MgZnO2 (space group P4/mmm), -4.5% uniaxial strain along [100] by PBE -> calculated direct gap Eg,dir 2.574 eV; vs measured: MgZnO2 (alloy, P63mc): band gap 4.5 eV (film)
ordered Cd0.6Mg0.2Zn0.2Se0.2Te0.8 (space group C222, #21) by HSE06@PBE -> calculated direct gap Eg,dir 1.664 eV